La₂OS₂ [P2₁/c, #14] by DFT (r2SCAN) → E_f -3.00 eV/atom
L10 CuAu [P4/mmm] by DFT (r2SCAN) → E_f -0.06 eV/atom [lab value: formation enthalpy = -18 kJ/mol (at 320 K, by liquid tin solution calorimetry)]
rubidium calcium tribromide (RbCaBr₃) [Pnma, #62] by DFT (PBE) → E_f -1.97 eV/atom
Ag₅Fe₃Al₂O₁₀ [Pm, #6] by DFT (r2SCAN) → E_f -1.46 eV/atom
BaCuScSe₃ [Cmcm, #63] by r²SCAN+rVV10 → E_f -1.75 eV/atom
Li₁₅Al₂Si₃ [R3m, #160] by DFT (PBE) → E_f -0.20 eV/atom
LiVCl₃ [R3̄, #148] by r²SCAN+U+rVV10 → E_f -1.79 eV/atom
Cs₃Rb₃Au₂(N₃)₄ [C2/m, #12] by r²SCAN+rVV10 → E_f -0.23 eV/atom
CeHgF₆ [Pmn2₁, #31] by DFT (r2SCAN) → E_f -3.10 eV/atom
Nb₃TeI₇ [P6₃mc, #186] by r²SCAN+rVV10 → E_f -0.68 eV/atom
boron thiophosphate (BPS₄) [P4̄n2, #118] by r²SCANh → E_f -0.34 eV/atom
DyB3O6 [P21/c] by r²SCAN+rVV10 → E_f -2.92 eV/atom
TiV₂Si [P4₂/mmc, #131] by DFT (PBE) → E_f -0.41 eV/atom
YRe₂ [Fd3̄m, #227] by DFT (r2SCAN) → E_f -0.20 eV/atom [lab value: YRe2 (P63/mmc): formation enthalpy = -32.45 kcal/mol (298 K)]
LaPt₂Ga [Cmcm, #63] by DFT (PBE) → E_f -0.96 eV/atom
calcium metagermanate (CaGeO₃) [R3̄, #148] by DFT (r2SCAN) → E_f -2.45 eV/atom [lab value: CaGeO3 (triclinic, P-1): formation enthalpy = -1285.3 kJ/mol, or -2.6642 eV/atom (298 K)]
beryllium selenide (BeSe) [P4/nmm, #129] by rev-vdW-DF2 → E_f -0.69 eV/atom
Li₃Ag₂Sb [P6̄2m, #189] by DFT (r2SCAN) → E_f -0.23 eV/atom
ScUS₃ [Cmcm, #63] by r²SCAN+rVV10 → E_f -2.09 eV/atom
Sr₅Sn₂P₆ [Pbam, #55] by DFT (r2SCAN) → E_f -1.04 eV/atom
Li2BaO2 [P-3m1] by r²SCAN+rVV10 → E_f -2.20 eV/atom
V₃O₅F [Pc, #7] by r²SCAN+U+rVV10 → E_f -2.61 eV/atom
CuCr2Se4 [P-3m1] by DFT (r2SCAN) → E_f -0.60 eV/atom
CuPt₅O₈ [P4̄m2, #115] by DFT (PBEsol) → E_f -0.52 eV/atom
Mn2PtS3Cl2 [P-3m1] by r²SCAN+rVV10 → E_f -1.05 eV/atom
RbFeBeAs₂ [Cccm, #66] by r²SCAN+rVV10 → E_f -0.43 eV/atom
BaAg₂S₂ [P3̄m1, #164] by DFT (r2SCAN) → E_f -1.05 eV/atom
Mg7Zr3As4Se6 [R-3m] by DFT (LDA) → E_f -1.17 eV/atom
Na3ICl2 [Cmcm] by DFT (PBE) → E_f -1.61 eV/atom
DyCu₂Si₂ [I4/mmm, #139] by DFT (r2SCAN) → E_f -0.64 eV/atom
K₂ICl₂ [I4/m, #87] by DFT (r2SCAN) → E_f -1.71 eV/atom
YOsB₂ [Pnma, #62] by DFT (r2SCAN) → E_f -0.62 eV/atom